{"formula": "ordered Sn0.5Ge0.25Si0.25", "sg": "C2/m", "xc": "HISS", "computed bandgap [eV]": 0.42}
{"formula": "La2Hf2O7", "sg": "C2/m", "xc": "r²SCAN", "ρ_calc [g/cc]": 6.244, "⟨dNN⟩ [Å]": 2.045, "lattice parameter a [Å]": 7.124, "b [Å]": 10.09, "length of lattice vector c [Å]": 5.624, "interaxial angle β in the conventional cell [deg]": 100.8, "measured": "La2Hf2O7 (pyrochlore, Fd-3m): density = 7.84 g/cm³"}
{"formula": "NiWO4", "sg": "P2/c", "case": "+2% biaxial strain in the (001) plane", "xc": "SevenNet-0 (machine-learned potential)", "remark": "not the ground state; without LO-TO splitting", "ω_max(Γ) [cm⁻¹]": 815, "measured": "unstrained NiWO4 (wolframite, monoclinic P2/c): highest zone-centre phonon = 890 cm⁻¹ (powder, Raman spectroscopy)"}
{"formula": "Mg3La3Cu2AuZn3", "sg": "Imm2", "xc": "r²SCAN", "average DOS within approximately ±0.4 eV of the Fermi level [states/eV per atom]": 0.527, "highest Gamma-point phonon wavenumber of the calculated cell [cm⁻¹]": 202.2, "energy of mixing ΔE_mix (reference states: MgLaCuZn and MgLaAuZn, both in space group F-43m) [meV/atom]": 1.857}
{"formula": "ordered AgBTeS0.5Se0.5", "sg": "C2", "xc": "HSE06", "average bond length from S to its 2 closest atoms [Å]": 1.912, "average bond length from Te to its 2 closest atoms [Å]": 2.298}
{"formula": "ordered Mg0.25Zn0.75O", "sg": "Pmmm", "xc": "PBEsol", "enthalpy of formation [eV per atom]": -1.74}
{"formula": "ordered In0.4Ga0.6P0.2As0.8", "sg": "R3m", "xc": "HSEsol", "effective mass of electrons [m_0]": 0.06}
{"formula": "WNb", "sg": "Fd-3m", "case": "on the lattice of TaNb", "xc": "PBEsol", "electron-phonon coupling parameter": 0.330, "average distance an electron travels between collisions at room temperature [nm]": 10.96}
{"formula": "Zr4FeCo", "sg": "I422", "xc": "r²SCAN", "average DOS within approximately ±0.4 eV of the Fermi level [states/eV per atom]": 0.939}
{"formula": "TaSnSe2", "sg": "P-6m2", "xc": "PBEsol", "elastic stiffness c13 [GPa]": 25.95, "elastic stiffness c33 [GPa]": 168.1, "elastic stiffness c44 [GPa]": 5.37, "VRH Poisson's ratio": 0.347}
{"formula": "Ru2Ge", "sg": "Immm", "xc": "PBEsol", "average DOS within approximately ±0.4 eV of the Fermi level [states/eV per atom]": 0.970, "Voigt–Reuss–Hill shear modulus [GPa]": 57.04, "Hill-averaged Young's modulus [GPa]": 158.8, "highest Gamma-point phonon wavenumber of the calculated cell [cm⁻¹]": 274.5, "VRH Poisson's ratio": 0.392, "isotropic aggregate VP [km/s]": 5.461}
{"formula": "Bi4Se2S", "sg": "R-3m", "case": "at 1.5 GPa", "xc": "GFN1-xTB (tight binding)", "remark": "without LO-TO splitting", "ω_max(Γ) [cm⁻¹]": 290}
{"formula": "SrMg2Cu", "sg": "R3m", "xc": "PBEsol", "elastic Debye temperature θD [K]": 226.8}
{"formula": "ordered MgS0.25Se0.75", "sg": "Pm-3m", "case": "at 12 GPa", "xc": "PBEsol", "volume [Å3/atom]": 17.1}
{"formula": "2H-MoTe2", "sg": "P63/mmc", "case": "+2% uniaxial strain along [11-20], other dimensions held", "xc": "r²SCAN+rVV10", "strain-induced change in total energy [meV/atom]": 3.676, "uniaxial normal stress (compression negative) [GPa]": 2.361}
{"formula": "Nb2V3Ni", "sg": "R-3m", "xc": "r²SCAN+rVV10", "average DOS within approximately ±0.2 eV of the Fermi level [states/eV per atom]": 1.135}
{"formula": "L12 TiCo3", "case": "+2.4% biaxial strain in the (110) plane", "xc": "PET-OMat-S (machine-learned potential)", "softest optical mode frequency at q = 0 (negative if unstable) [cm⁻¹]": 151.2}
{"formula": "Be5Zr", "sg": "P6/mmm", "xc": "HSE06", "volume [Å3/atom]": 10.3}
{"formula": "ordered Mg0.75Zn0.25O", "sg": "Cmmm", "case": "-2% biaxial strain in the (001) plane", "xc": "PBEsol", "volume [Å3/atom]": 9.2}
{"formula": "Mg2SnSiP4", "sg": "I-4", "xc": "r²SCAN", "direction-averaged hole mass mh (harmonic mean) [m_0]": 0.446}
{"formula": "Ca2FeCo3Si2P2", "sg": "C2", "case": "+1.2% biaxial strain in the (001) plane", "xc": "HSE06", "computed bandgap [eV]": 0.00}
{"formula": "RuIr3", "sg": "Cmmm", "xc": "r²SCAN+SOC", "average DOS within approximately ±0.2 eV of the Fermi level [states/eV per atom]": 0.878, "mean Fermi velocity ⟨vF⟩ [10⁵ m/s]": 6.359, "ΔE relative to I4/mmm [meV/atom]": 8.66}
{"formula": "CoPt3Ni4", "sg": "P4/mmm", "xc": "TASK", "magnetization M [μB per atom]": 0.80}
{"formula": "ordered BeSe0.5Te0.5", "sg": "P-4m2", "xc": "PBEsol", "one-third of the trace of the high-frequency dielectric tensor": 6.913, "long-wavelength refractive index n∞ averaged over polarisation directions": 2.629, "refractive index difference ne − no": 0.002}
{"formula": "Ti3Ir2NiGa2Al", "sg": "Amm2", "xc": "LDA", "remark": "doubtful: it includes the strain energy of another functional's geometry", "enthalpy of formation [eV per atom]": -0.79}
{"formula": "In2GaSb3", "sg": "Imm2", "xc": "r²SCAN", "remark": "doubtful: the gap is so narrow that the bands may be crossed or inverted", "computed Eg (direct) [eV]": 0.055}
{"formula": "InGaPSb", "sg": "Pmm2", "case": "-1.5% uniaxial strain along [100]", "xc": "PBEsol+D3(BJ)", "volume [Å3/atom]": 25.8}
{"formula": "KAgCdS2", "sg": "P2/c", "xc": "PET-MAD-S 1.6+D3(BJ) (machine-learned potential)", "volume [Å3/atom]": 25.5}
{"formula": "ordered Hg0.5Zn0.5Se0.375S0.625", "sg": "P1", "xc": "PBEsol", "volume [Å3/atom]": 23.2}
{"formula": "HgI2Cl", "sg": "P1", "xc": "r²SCAN", "effective mass of electrons [m_0]": 0.87}
{"formula": "MgZr2O5", "sg": "Cmcm", "xc": "rigid-ion Morse (force field)", "softest optical mode frequency at q = 0 (negative if unstable) [cm⁻¹]": 64.58}
{"formula": "Cd3ZnSTe3", "sg": "R3m", "case": "+3% biaxial strain in the (11-20) plane, other dimensions held", "xc": "PET-OMat-S+D3(BJ) (machine-learned potential)", "strain-induced change in total energy [meV/atom]": 16.56, "mean in-plane normal stress in the tension-positive convention [GPa]": 2.711}